Calculated properties

BaSnF6 (Fm-3m), (001) surface, 9.1 Å film by TASK => CBM depth below vacuum 1.41 eV
Au3TaSe4 (#215) by PET-OMat-S (machine-learned potential) => V/N 29.9 Å³/atom
Ga2Al3As4Sb (#44), neutral interstitial F atom, 30-atom cell, from the pure elements by r²SCAN+SOC (remark: doubtful: it includes the strain energy of another functional's geometry) => ΔEf -3.04 eV
Al2CoCu2 (#69) by PBEsol => total magnetic moment per atom 0.07 μ_B/atom
Sc10Ge3As3 (#189), neutral Sc-site vacancy (next to 3 As, 2 Ge and 10 Sc), 32-atom cell, from the pure elements by r2SCAN => ΔEf 2.41 eV
Li2MgSnSe4 (#7) by PBEsol => ΔEf -0.92 eV atom⁻¹
W3ReSe8 (#25), Nb substitutional on W (site 3 of 3), 1 in 6 by GFN1-xTB (tight binding) => density of states within about 0.4 eV of the Fermi energy 0.324 states/eV per atom
KNaTa2O6 (#38), neutral Na antisite on the K site, 40-atom cell, from the pure elements by PBEsol => ΔEf 0.29 eV
Ni2Ge (dinickel germanide) (#189), neutral Ge antisite on the Ni site (13-fold site), 27-atom cell by r2SCAN => avg. 1NN radial relaxation around the defect (+ outward, − inward) 0.010 angstrom, greatest distance moved by any host atom 0.280 angstrom
HfZrS3Te (#10) by rVV10 => unit cell dimension a 6.504 angstrom, b-axis lattice constant 3.723 angstrom, length of lattice vector c 12.61 angstrom
Ba3In2As4 (#12) by PBEsol => density of states within about 0.4 eV of the Fermi energy 0.123 states/eV per atom
Ir4Cu3O12 (#204), Fe substitutional on Ir, 1 in 8 by r2SCAN => unit cell dimension a 7.348 angstrom, average distance from the dopant site to its 6 nearest neighbors 1.987 angstrom, ΔV_atom/V_atom -0.495 %
BaPt4Al4, thin film exposing the (101) face, about 8 Å thick (on the ordered crystal's own axes), with Ga for the outermost Al by PBEsol => density of states within about 0.2 eV of the Fermi energy 0.417 states/eV per atom
monoclinic sodium antimony disulfide (001) (#15), 14.2 Å film by HSEsol => calculated band gap 1.31 eV; vs experimental value: NaSbS2 (C2/c): optical gap 1.73 eV (at room temperature, by diffuse reflectance, on a powder)
Fe2HfSi2 (#57) by PBEsol => density of states within about 0.4 eV of the Fermi energy 0.644 states/eV per atom, spin polarization ratio near the Fermi energy -8.86 %, largest single-site spin moment (m_max) 1.024 μB
FePd4CoPt3 (#8) by r2SCAN => calculated band gap 0.00 eV